KFeH<sub>4</sub>P<sub>4</sub>O<sub>14</sub> (P-1, #2) by r²SCAN+U+rVV10 => isochoric specific heat capacity (298 K) 0.752 kJ/(kg K)
calcium ferrite (CaFe<sub>2</sub>O<sub>4</sub>) by r²SCAN+U => average phonon frequency of the Ca atoms 239 cm^-1, average phonon frequency of the Fe atoms 244 cm^-1, average phonon frequency of the O atoms 419 cm^-1
InAsSe (Pnma, #62), 600 K by r²SCAN+rVV10 => median v<sub>g</sub> (heat carriers, highest-κ direction) 1.6 km/s, median relaxation time of heat-carrying phonons along the highest-κ direction 9.3 ps
3R-CaSi<sub>2</sub> (R-3m, #166), valence-band holes by r²SCAN + spin-orbit coupling (remark: The undoped crystal's own electrons and holes change the coefficient by 10 μV/K or more up to 10²⁰ per cm³ at 300 K, up to 10²¹ at 600 K and up to 10²¹ at 900 K, and the second set's often at heavier doping and lower temperature too. Those values, of which some even have their sign reversed, hang on the overlap, and on giving electrons and holes the same relaxation time. r2SCAN can close a real gap) => thermopower at room temperature for a doping level of 1e+18 cm⁻³ -35 μV K⁻¹, thermopower at room temperature for a doping level of 1e+19 cm⁻³ -35 μV K⁻¹, thermopower at room temperature for a doping level of 1e+20 cm⁻³ -34 μV K⁻¹, thermopower at room temperature for a doping level of 1e+21 cm⁻³ 8 μV K⁻¹
K<sub>3</sub>Cr<sub>11</sub>S<sub>18</sub> (C2/m, #12) by r²SCAN => average phonon frequency of the K atoms 99 cm^-1, average phonon frequency of the Cr atoms 230 cm^-1, average phonon frequency of the S atoms 265 cm^-1
Sc<sub>2</sub>WO<sub>6</sub> (P321, #150) by r²SCAN => static relative permittivity 27.9
KBS2 (R-3c) by r²SCAN => E_above_hull 0.0 meV/atom, cohesive energy (E<sub>coh</sub>) 4.26 eV per atom, density 1.90 g/cm3
Ba<sub>3</sub>SiO<sub>5</sub> (I4/mcm, #140), electrons as charge carriers by r²SCAN + spin-orbit coupling => largest ratio of power factor to scattering time at room temperature 17 ×10¹⁰ W/(m K² s), largest ratio of power factor to scattering time at 600 K 32 ×10¹⁰ W/(m K² s), largest ratio of power factor to scattering time at 900 K 39 ×10¹⁰ W/(m K² s)
LiMgVO<sub>4</sub> (Cmcm, #63) by r²SCAN => isochoric specific heat capacity (298 K) 0.858 kJ/(kg K)
corundum-type Mg<sub>4</sub>Ta<sub>2</sub>O<sub>9</sub> (P-3c1, #165) by r²SCAN => ⟨ε<sub>static</sub>⟩ 11.8, mean polar phonon frequency 84 meV, mean phonon frequency 49 meV; vs measured: static permittivity 11.5 (powder, microwave dielectric measurement)
Ca2Pt2Cd (Immm) by r²SCAN => temperature coefficient of resistance (TCR) at room temperature 0.35 % per K, ρ(77 K) 2.1 μΩ-cm, ρ<sub>wire</sub> (8 nm, 300 K, best of three axes) 20 μΩ-cm, current-weighted MFP at room temperature 15 nm, Drude scattering time τ at room temperature 17 fs, electronic part of the thermal conductivity at room temperature derived from the electrical resistivity via the W–F law 68 W m-1 K-1
Ta4Nb4Ru (I4/mmm) by PBEsol + spin-orbit coupling => room-temperature resistivity 22.0 μΩ-cm
K2NiF4-type Ca<sub>2</sub>GeO<sub>4</sub> (I4/mmm, #139), Ca 2p3/2 XPS peak by HSE => BE relative to the VBM 343.25 eV
Y<sub>3</sub>MgAlS<sub>7</sub> (P6<sub>3</sub>, #173), valence-band holes by r²SCAN + spin-orbit coupling => thermopower at room temperature for a doping level of 1e+18 cm⁻³ 509 μV K⁻¹, thermopower at room temperature for a doping level of 1e+19 cm⁻³ 317 μV K⁻¹, thermopower at room temperature for a doping level of 1e+20 cm⁻³ 160 μV K⁻¹, thermopower at room temperature for a doping level of 1e+21 cm⁻³ 43 μV K⁻¹
Mn7F16 (R-3) by r²SCAN+U => root-mean-square displacement of manganese along the c axis at 298 K 0.090 Å, rms vibrational amplitude of manganese in a direction perpendicular to c at 298 K 0.101 Å, root-mean-square displacement of fluorine along the c axis at 298 K 0.126 Å, rms vibrational amplitude of fluorine in a direction perpendicular to c at 298 K 0.131 Å
KSbS<sub>2</sub> (C2/c, #15) by r²SCAN+rVV10 => average phonon frequency of the K atoms 120 cm^-1, average phonon frequency of the Sb atoms 110 cm^-1, average phonon frequency of the S atoms 209 cm^-1